formula, symmetry, system, method, volume per atom [A^3/atom], expt.
trigonal LaMnSbO6, "P312, trigonal", biaxially strained by -1% in the (0001) plane, GGA-PBEsol, 13.0, -
monoclinic PdNb2S6, "C2/m, monoclinic", under 2 GPa, rVV10, 19.1, -
trigonal TiNb3CN3, "P3m1, trigonal", -, OFR2, 10.6, -
AlSb, R-3m, at 6 GPa, LDA, 20.4, AlSb (F-43m) at ambient pressure: volume = 28.86 Å³/atom (diffraction)
cubic SrPtF6, "Fm-3m, cubic", biaxially strained by +4.5% in the (001) plane, HSE, 22.1, -
orthorhombic V6MnCo, "Cmmm, orthorhombic", Cmmm configuration, MACE-MPA-0 (machine-learned potential), 12.6, -
rhombohedral LaYSbBi, "R3m, rhombohedral", -1% strain applied along the [11-20] axis, r²SCAN, 33.2, -
γ-lithium orthophosphate, -, biaxially strained by +1% in the (010) plane, r²SCAN+D3(BJ)-ATM, 9.7, unstrained Li3PO4 (Pnma): volume = 9.89 Å³/atom (diffraction)
orthorhombic ScSi2 (scandium disilicide), "Cmcm, orthorhombic", -, OFR2, 16.7, ScSi2 (P6/mmm): volume = 15.02 Å³/atom (diffraction)
cubic Ta7Ni, "Im-3m, cubic", biaxially strained by +2.25% in the (110) plane, HSE, 17.4, -
rhombohedral InBSb2, "R3m, rhombohedral", -, PET-OMat-S (machine-learned potential), 26.0, -
triclinic C6H4FNO2, "P1, triclinic", under 2 GPa, LDA, 8.2, -
tetragonal Rh8Au, "I4/mmm, tetragonal", biaxially strained by -3% in the (001) plane, GFN1-xTB (tight binding), 14.3, -
Fe3PtPdNi7, Pmm2, -, r²SCAN, 11.7, -
rhombohedral Sc4CdCu2Zn, "R-3m, rhombohedral", biaxially strained by -1.5% in the (0001) plane, r²SCAN, 18.2, -
orthorhombic HfTaZr, "Imma, orthorhombic", -, r²SCAN, 21.5, -